Calculated properties

* Cu2InAlO4 [C2/m], [001], [010] shear strain component = +1.5%: PBEsol mean nearest-neighbour distance 1.885 angstrom, shortest Cu nearest-neighbour distance 1.837 angstrom, longest Cu bond length in the first coordination shell 1.844 angstrom
* TaMo2C3 [P-6m2], uniaxially strained by -1.6% along [0001]: PBE DOS within ~0.4 eV of E_F 0.398 states/eV per atom, strain energy 6.690 meV atom⁻¹, uniaxial stress (tension positive) -12.53 GPa
* CsAu3PCl [P3m1]: PET-MAD-S 1.6+D3(BJ) (machine-learned potential) (remark: doubtful: it relaxed to a cell whose proportions differ from the given one's by over 8%) Voigt–Reuss–Hill shear modulus 8.83 GPa, isotropic Young's modulus in the Voigt–Reuss–Hill (VRH) scheme 23.47 GPa, stiffness matrix element C11 51.55 GPa, stiffness matrix element C12 27.54 GPa, stiffness matrix element C13 16.00 GPa, stiffness matrix element C33 19.25 GPa
* CsRbMnO3 [Cmce]: PBE+U net magnetic moment μ 0.50 μB/atom
* Sc2GaN3 [I4/mmm], uniaxially strained by -1.2% along [001]: PBEsol cell volume per atom 10.7 Å³/atom
* ordered W0.875Mo0.125 [P-4m2], uniaxially strained by +1% along [110]: TPSS (remark: doubtful) DOS within ~0.2 eV of E_F 0.391 states/eV per atom
* AuIn [P4/mmm]: revPBE+D3(BJ) lowest Γ-point phonon frequency excluding acoustic modes (imaginary reported as negative) 69.39 1/cm
* NbP [I41md], -3% biaxial strain in the (001) plane: PBEsol cell volume per atom 15.1 Å³/atom
* příbramite (copper antimony diselenide), biaxial ε_∥ = +1.2%, (010) plane: PBEsol0 calculated band gap 1.78 eV [lab value: CuSbSe2 (Pnma): optical gap 1.04 eV (taken as an indirect gap, at an unstated temperature, by diffuse reflectance, on a powder)]
* LiCdGa2 [P2/m]: MACE-MPA-0 (machine-learned potential) lowest Γ-point phonon frequency excluding acoustic modes (imaginary reported as negative) 39.26 1/cm
* VNiSi [F-43m]: PBEsol (remark: without LO-TO splitting) highest Γ-point phonon frequency 337 1/cm
* Pt4AgZnIn2 [P4/mmm]: LDA cell volume per atom 15.5 Å³/atom
* Sc2AlInN4 [Imma], external pressure of 3 GPa: PBEsol cell volume per atom 10.7 Å³/atom
* gallium monosulfide, atomically thin sheet: r2SCAN+SOC calculated band gap 2.92 eV
* Au2SnSe3 [Imm2]: PBEsol formation energy from the elements -0.07 eV atom⁻¹
* Ba2Ti2O5S [Pmm2]: MACE-MPA-0 (machine-learned potential) lowest Γ-point phonon frequency excluding acoustic modes (imaginary reported as negative) -316.6 1/cm
* ordered Sn0.5Ge0.25Si0.25 [P-4m2]: r2SCAN+rVV10 Voigt–Reuss–Hill shear modulus 39.17 GPa, isotropic Young's modulus in the Voigt–Reuss–Hill (VRH) scheme 97.16 GPa, stiffness matrix element C11 121.1 GPa, stiffness matrix element C12 22.45 GPa, stiffness matrix element C13 43.65 GPa
* Co4Ta2O9 [P-3c1]: PBE+U formation energy from the elements -2.26 eV atom⁻¹
* Pb2ZrTiO6 [Pmm2]: PBE+U calculated minimum direct band gap 2.768 eV
* ordered Sn0.625Ge0.375O [Imm2], biaxial ε_∥ = +0.75%, (001) plane: r2SCAN electron band mass 0.26 m₀
* ScInN2 [P4/mmm]: r2SCAN (remark: without LO-TO splitting) highest Γ-point phonon frequency 524 1/cm
* Pd3Ru2PtSi3 [Amm2]: PBEsol cell volume per atom 13.9 Å³/atom
* 4H-SiC [P63mc], +2% uniaxial strain along [0001]: HSE06 calculated minimum direct band gap 4.346 eV [lab value: unstrained SiC (cubic, F-43m): smallest direct gap 6.0 eV (300 K)]
* HfSiO [P4/nmm]: PBEsol (remark: without LO-TO splitting) highest Γ-point phonon frequency 529 1/cm
* HfSSe, atomically thin sheet, in-plane ε_xx = ε_yy = +1.6%: HSE06@PBE valence band maximum below the vacuum level 6.46 eV
* ordered W0.5Mo0.5N [P-3m1]: PBE (remark: doubtful: it includes the strain energy of another functional's geometry) E − E(P-6m2 order, 12% unlike pairs) -3.014 meV atom⁻¹
* In3Ga3PAs5 [Pmm2], +1.5% [001] uniaxial strain, lateral dimensions fixed: r2SCAN strain energy 1.689 meV atom⁻¹, uniaxial stress (tension positive) 1.516 GPa
* ordered Sn0.75Si0.25O2 [R-3], biaxial ε_∥ = -1.5%, (10-10) plane: rigid-ion Morse (force field) strain energy 6.619 meV atom⁻¹, mean biaxial stress (tension positive) -7.054 GPa
* RhIrAl2 [Fm-3m]: PET-OMat-S (machine-learned potential) cell volume per atom 13.6 Å³/atom
* PtP2 [Pa-3], on the lattice of PtAs2: LDA electron band mass 0.14 m₀
* ordered Ta0.5Nb0.5N [Imm2], biaxial ε_∥ = -2%, (100) plane: PBE calculated band gap 0.00 eV
* Fe2YSi2 [I4/mmm]: WC+SOC DOS within ~0.2 eV of E_F 0.883 states/eV per atom